First-principles data

Crystal	Symmetry	Case	observed	Functional	Calculated band gap [eV]
MgZn3Te4	P3m1	-	MgZn3Te4 (alloy, F-43m): band gap = 2.4 eV (UV-vis-NIR transmittance)	evGW0@r2SCAN	2.7
GdVO4	P4/nbm	uniaxial strain ∥ [110]: -2%	-	DFT-HSE06	3.7